Simulation summary

When the (10-10) surface of MgYPd4Sn2 (space group R-3m) (4.0 Å film) is calculated with hybrid DFT (HSE06), the density of states within about 0.2 eV of the Fermi energy is 0.455 states/eV per atom.
When a (11-20)-oriented surface of MnMoP2 (space group P63/mmc, no. 194) (d_slab = 6.4 Å) is calculated with DFT-PBEsol, the density of states within about 0.2 eV of the Fermi energy is 0.964 states/eV per atom, the spin polarisation of the electronic states near the Fermi level is 4.38 % and the maximum local spin moment is 1.216 μB.
When the (110) surface of Ta2WCu (space group P4/mmm) (11.5 Å film) is calculated with r2SCAN+SOC (remark: doubtful), the density of states within about 0.2 eV of the Fermi energy is 0.777 states/eV per atom.
When a (11-20)-oriented surface of Zr2NiAsP (space group P63/mmc, no. 194) (d_slab = 7.6 Å) is calculated with DFT (r2SCAN), the density of states within about 0.2 eV of the Fermi energy is 0.634 states/eV per atom.
When Sn4Bi2P (space group R-3m, no. 166) is calculated with hybrid DFT (HSE06), the density of states within about 0.2 eV of the Fermi energy is 0.403 states/eV per atom.
We ran HISS on V3CoNi2 (space group P4/mmm) and found that its density of states within about 0.2 eV of the Fermi energy is 0.557 states/eV per atom.
When a (001)-oriented surface of Pb8Te (space group I4/mmm, no. 139) (d_slab = 7.5 Å) is calculated with DFT (r2SCAN) (remark: doubtful), the density of states within about 0.2 eV of the Fermi energy is 0.672 states/eV per atom.
We ran DFT (r2SCAN) on a (100)-oriented surface of Ag3Sn (space group Imm2, no. 44) (d_slab = 4.7 Å) and found that its density of states within about 0.2 eV of the Fermi energy is 0.216 states/eV per atom.
When a (010)-oriented surface of TiRh6Al5 (space group Cmmm, no. 65) (d_slab = 19.0 Å) is calculated with DFT (LDA), the density of states within about 0.2 eV of the Fermi energy is 0.440 states/eV per atom.
We ran MS-PBEl on a (100)-oriented surface of YTiNbIr2 (space group I-4m2, no. 119) (d_slab = 4.3 Å) and found that its density of states within about 0.2 eV of the Fermi energy is 0.843 states/eV per atom.
We ran PBEsol+SOC on CoNi (space group P-6m2, no. 187) and found that its density of states within about 0.2 eV of the Fermi energy is 1.019 states/eV per atom, its maximum local spin moment is 1.655 μB and its maximum on-site orbital magnetic moment (absolute value) is 0.066 μB. As measured, CoNi (alloy, Fm-3m) has an ordered moment of 1.8 μB (for Co, neutron diffuse scattering).
When a (001)-oriented surface of ZrTa5Mo6 (space group Immm, no. 71) (d_slab = 13.6 Å) is calculated with hybrid DFT (HSE06), the density of states within about 0.2 eV of the Fermi energy is 0.700 states/eV per atom.
We ran DFT-PBEsol on Pt4AuCu (space group P4/mmm, no. 123) and found that its density of states within about 0.2 eV of the Fermi energy is 1.248 states/eV per atom.
We ran hybrid DFT (HSE06) on the (110) surface of Li2PtAl (space group F-43m) (10.6 Å film) and found that its density of states within about 0.2 eV of the Fermi energy is 0.290 states/eV per atom.
We ran HISS on a (10-11)-oriented surface of Ag3Ga2 (space group R-3, no. 148) (d_slab = 12.0 Å) (remark: doubtful) and found that its density of states within about 0.2 eV of the Fermi energy is 0.239 states/eV per atom.
We ran DFT (r2SCAN) on the (001) surface of Mg4YAg (space group Pmma) (7.6 Å film) and found that its density of states within about 0.2 eV of the Fermi energy is 0.835 states/eV per atom.
We ran DFT-PBEsol on a (100) thin film of TaWO4 (approximately 8 Å in thickness, {001}-oriented with respect to the parent tetragonal axes) and found that its density of states within about 0.2 eV of the Fermi energy is 0.375 states/eV per atom.
We ran r2SCAN+SOC on a (10-10)-oriented surface of Y2Pt3Cu (space group P63/mmc, no. 194) (d_slab = 14.1 Å) and found that its density of states within about 0.2 eV of the Fermi energy is 0.526 states/eV per atom.
When the (10-10) surface of CoPt (space group P-3m1) (9.2 Å film) is calculated with hybrid DFT (HSE06) (remark: doubtful: the cells may differ in a second way, such as a distortion that only some of them made, so their differences needn't come from the stated change), the density of states within about 0.2 eV of the Fermi energy is 0.368 states/eV per atom, the spin polarisation of the electronic states near the Fermi level is -23.47 % and the maximum local spin moment is 2.262 μB.
When a (001)-oriented surface of CaLa2Zn (space group Immm, no. 71) (d_slab = 12.3 Å) is calculated with DFT (r2SCAN), the density of states within about 0.2 eV of the Fermi energy is 1.284 states/eV per atom.
We ran DFT (r2SCAN) on a (100)-oriented surface of BaEu2NiO5 (space group Immm, no. 71) (d_slab = 5.7 Å) and found that its density of states within about 0.2 eV of the Fermi energy is 0.417 states/eV per atom, its spin polarisation of the electronic states near the Fermi level is 100 % and its maximum local spin moment is 6.230 μB.
We ran DFT-PBEsol on CuPtSb (space group F-43m, no. 216) and found that its density of states within about 0.2 eV of the Fermi energy is 0.460 states/eV per atom, its avg. Fermi velocity vF is 8.784 10⁵ m/s, its arithmetic mean of the Voigt and Reuss shear moduli is 5.40 GPa, its E_VRH is 16.00 GPa, its C11 is 138.6 GPa and its C12 is 135.2 GPa.
We ran DFT (LDA) on the (101) surface of Sc4TiIr5 (space group P4/mmm) (12.2 Å film) and found that its density of states within about 0.2 eV of the Fermi energy is 0.572 states/eV per atom.
When an ultrathin sheet of Zr2TaSe6 (space group R-3, no. 148) (1 ML) is calculated with r2SCAN+rVV10+SOC (remark: doubtful: the average over energy may be far from the value at the Fermi level itself, and can even change the other way), the density of states within about 0.2 eV of the Fermi energy is 0.422 states/eV per atom.
When the (110) surface of Au2AgZn (space group P4/mmm) (6.3 Å film) is calculated with DFT-PBEsol (remark: doubtful), the density of states within about 0.2 eV of the Fermi energy is 0.259 states/eV per atom.
We ran hybrid DFT (HSE06) on the (010) surface of WInO4 (space group P21/c) (7.2 Å film) and found that its density of states within about 0.2 eV of the Fermi energy is 0.293 states/eV per atom.
When a (11-20)-oriented surface of TiTaNb2C3 (space group R3m, no. 160) (d_slab = 6.2 Å) is calculated with DFT-PBEsol, the density of states within about 0.2 eV of the Fermi energy is 0.693 states/eV per atom.
We ran DFT (r2SCAN) on the (110) surface of Ta2MnFe (space group Fm-3m) (4.3 Å film) and found that its density of states within about 0.2 eV of the Fermi energy is 0.786 states/eV per atom, its spin polarisation of the electronic states near the Fermi level is -34.73 % and its maximum local spin moment is 2.844 μB.
We ran DFT (r2SCAN) on a (001) thin film of Ca4Sn2N (thickness ≈ 7 Å, indices referred to the ordered cell) and found that its density of states within about 0.2 eV of the Fermi energy is 0.571 states/eV per atom.
When a (100)-oriented surface of LaZn4 (space group Cmcm, no. 63) (d_slab = 6.2 Å) is calculated with hybrid DFT (HSE06) (remark: doubtful), the density of states within about 0.2 eV of the Fermi energy is 0.558 states/eV per atom.
We ran BLYP on the (11-20) surface of LaZnSi (space group P63/mmc) (8.3 Å film) and found that its density of states within about 0.2 eV of the Fermi energy is 0.686 states/eV per atom.
When a (110) thin film of MgYPt2 (thickness ≈ 7 Å, Cd substituted for the outermost Mg) is calculated with DFT (r2SCAN), the density of states within about 0.2 eV of the Fermi energy is 0.255 states/eV per atom.